Calculated properties

Within r2SCAN+U+rVV10, rhombohedral Fe2Cr3O12 (space group R-3, rhombohedral) is found to have a bulk modulus K of 29 GPa. Within r²SCAN, hexagonal Ti5Ta3Al2B4C4 (space group P63/mmc, hexagonal) is found to have a bulk modulus K of 223 GPa. monoclinic Sc3ThZrCN4 (space group P21/m, monoclinic) was studied in r²SCAN, where its bulk modulus K equals 177 GPa. rhombohedral NaSrZr2Zn6 (space group R3m, rhombohedral) was studied in r2SCAN+rVV10, where its bulk modulus K equals 36 GPa. Within r²SCAN, rhombohedral LuZn8Co15S32 (space group R-3m, rhombohedral) is found to have a bulk modulus K of 112 GPa. monoclinic ZnAl2ZrN4 (space group Pc, monoclinic) was studied in r²SCAN, where its bulk modulus K equals 179 GPa. monoclinic CaGeB2O6 (space group C2/c, monoclinic) was studied in r²SCAN, where its bulk modulus K equals 208 GPa. orthorhombic CdAl4As2Se4 (space group C222, orthorhombic) was studied in r2SCAN+rVV10, where its bulk modulus K equals 49 GPa. hexagonal LuReC2 (space group P63/mmc, hexagonal) was studied in r²SCAN, where its bulk modulus K equals 273 GPa. tetragonal PbMg15Te16 (space group P-4m2, tetragonal) was studied in r²SCAN, where its bulk modulus K equals 36 GPa. YGeTe3 (space group P-31m) was studied in r²SCAN, where its bulk modulus K equals 16 GPa. Within GGA-PBEsol, monoclinic ordered ZrGe0.125Si0.875 (space group Pm, monoclinic) is found to have a bulk modulus K of 150 GPa. orthorhombic Fe2O3 (space group Cmcm, orthorhombic) was studied in r²SCAN, where its bulk modulus K equals 79 GPa. In experiments on Fe2O3 (hematite, R-3c), the bulk modulus is 225 GPa (isothermal). orthorhombic Ni4B3 (space group C2221, orthorhombic) was studied in r²SCAN, where its bulk modulus K equals 263 GPa. Ta6NbVP8 (space group Cmm2) was studied in r²SCAN, where its bulk modulus K equals 207 GPa. LiMgInF6 (space group P321) was studied in r²SCAN, where its bulk modulus K equals 74 GPa. Rb2TeCl2F4 (space group P-1) was studied in r²SCAN, where its bulk modulus K equals 12 GPa. Within GGA-PBEsol, orthorhombic LaNiC2 (space group Amm2, orthorhombic) is found to have a bulk modulus K of 149 GPa. Within r²SCAN, monoclinic ErScNi (space group Pm, monoclinic) is found to have a bulk modulus K of 74 GPa. Ca2PdAu (space group P4/mmm) was studied in r²SCAN, where its bulk modulus K equals 57 GPa. tetragonal Sc5Ge2S3 (space group I4/mmm, tetragonal) was studied in r²SCAN, where its bulk modulus K equals 92 GPa. Li10Mg9Ta4O24 (space group P1) was studied in r²SCAN, where its bulk modulus K equals 128 GPa. Within r²SCAN, orthorhombic V3C (space group Cmcm, orthorhombic) is found to have a bulk modulus K of 259 GPa. BiTe (space group R-3m) was studied in r²SCAN, where its bulk modulus K equals 22 GPa. rhombohedral Ag3Ti2S6 (space group R-3, rhombohedral) was studied in r2SCAN+rVV10, where its bulk modulus K equals 54 GPa. orthorhombic Ta2NbCdP2S2 (space group Pmn21, orthorhombic) was studied in r²SCAN, where its bulk modulus K equals 94 GPa. Within r2SCAN+rVV10, alpha-SrGeO3 is found to have a bulk modulus K of 74 GPa. Experiment gives SrGeO3 (Pm-3m) a bulk modulus of 194 GPa (powder X-ray diffraction in a diamond anvil cell). Within r2SCAN+rVV10, rhombohedral In4Ga4(TeO6)3(AsO4)2 (space group R-3, rhombohedral) is found to have a bulk modulus K of 126 GPa. CsGdNi4Si4 (space group P4/mmm) was studied in r²SCAN, where its bulk modulus K equals 56 GPa. rhombohedral Ca18OsO19 (space group R-3, rhombohedral) was studied in r²SCAN, where its bulk modulus K equals 122 GPa. Within r2SCAN+rVV10, rhombohedral Cs2Ba2SrO4 (space group R3m, rhombohedral) is found to have a bulk modulus K of 35 GPa. monoclinic ZnSc3Ga5TiO15 (space group C2/m, monoclinic) was studied in r²SCAN, where its bulk modulus K equals 162 GPa.